First-principles data

r²SCAN+D3(BJ)-ATM run on SrMoO4 (C2/c) finished: formation energy = -2.72 eV per atom; vs measured: SrMoO4 (tetragonal, I41/a): formation enthalpy -1549.3 kJ/mol (298 K)
SCAN+rVV10 run on delafossite AgAlO2 (R-3m) finished: calculated band gap = 1.84 eV; vs measured: band gap 3.2 eV (3-layer polytype, powder, diffuse reflectance)